Calculated properties

formula	symmetry	case	experimental value	theory	volume [Å³ per atom]
Hf3TiN4	Pm-3m	-	-	PBE	11.2
Nb2AsP	P-6m2	-	-	PBE	16.8
cubic CdS	F-43m	-3.6% equibiaxial strain in (001)	unstrained CdS (F-43m): volume 24.81 Å³/atom (diffraction)	PBE	25.5
CaCd2	P6/mmm	-	-	PBE	26.6